Calculated properties

DFT-HSE06 gives LaGa2 (P6/mmm) (uniaxially strained by -1% along [1-100]) a computed bandgap of 0.00 eV. Experiment gives unstrained LaGa2 (P6/mmm) a band gap of 0 eV (a metal, no gap).
DFT-r2SCAN predicts that GaAl3N2P2 (P3m1) has a computed bandgap of 0.00 eV.
DFT-r2SCAN predicts that LaRuMnSi2 (F222) has a computed bandgap of 0.00 eV.
DSH gives rhombohedral indium sesquioxide a computed bandgap of 3.53 eV. In the lab, it shows an optical gap of 3.08 eV (rhombohedral (corundum-type), from the matched diffraction card and hexagonal indexing, powder, UV-visible absorption).
optB88-vdW gives V3MnGa2C2 (P-3m1) (P-3m1-type order, 17% pairs of dissimilar atoms) a computed bandgap of 0.00 eV.
AK13 predicts that Ba5SnS6 (C2/m) (+3% biaxial strain in the (100) plane, other dimensions held) has a computed bandgap of 3.47 eV.
r2SCAN+rVV10 predicts that NbW3S4Se4 (P-6m2) has a computed bandgap of 0.00 eV.
HSE12s gives C6H2Br2N2O (P2_12_12_1) (under 2 GPa pressure) a computed bandgap of 2.51 eV.
GW (G0W0 from HSE06) predicts that SnS2O8 (C2/m) has a computed bandgap of 6.58 eV.
mBJ gives hexagonal diamond silicon (under +0.75% shear between [11-20] and [0001]) a computed bandgap of 1.11 eV. Experiment gives unstrained Si (4-layer polytype, P63/mmc) a band gap of 1.2 eV (optical transmission).
DFT-PBEsol predicts that TaGe (P6_3/mmc) has a computed bandgap of 0.00 eV.
AM05 gives W2Si3Ge (Amm2) a computed bandgap of 0.00 eV.